NiTi (P31m) | MACE-MPA-0 (machine-learned potential) | mean atomic volume: 13.5 Å3/atom [measured: NiTi (P21/m): volume = 13.64 Å³/atom (diffraction)]
Mg2Au4AgAl (R-3m) | PET-MAD-S 1.6 (machine-learned potential) | mean atomic volume: 17.1 Å3/atom
Pb₄Ti₂ZrSnO₁₂ (Fmm2) | r²SCAN | mean atomic volume: 13.5 Å3/atom
BeHg₃S₄ (beryllium mercury sulfide) (I4̄2m) | HSE | mean atomic volume: 22.3 Å3/atom
LiF₂H (R3̄m) | r²SCAN | mean atomic volume: 8.2 Å3/atom
Ta3NbNi16Al4 (P-43m) | HSE | mean atomic volume: 12.1 Å3/atom
Mg₃CdPdPtCu₆ (R3m) | GGA-PBEsol | mean atomic volume: 14.6 Å3/atom
thorium brannerite (ThTi₂O₆) | GGA-PBEsol | mean atomic volume: 12.7 Å3/atom [measured: volume = 12.84 Å³/atom (diffraction)]
YZrAs (yttrium zirconium arsenide) (P4/nmm) | r²SCAN | mean atomic volume: 22.4 Å3/atom
ZnTe (zinc telluride) (Pmmn) | GGA-PBEsol | mean atomic volume: 30.3 Å3/atom [measured: ZnTe (F-43m): volume = 28.22 Å³/atom (diffraction)]
CdZn₂SSe₂ (I4̄m2) | r²SCAN | mean atomic volume: 23.5 Å3/atom
Pb₂Sn₈SeSTe₈ (Cmmm) | MACE-MPA-0 (machine-learned potential) | mean atomic volume: 31.9 Å3/atom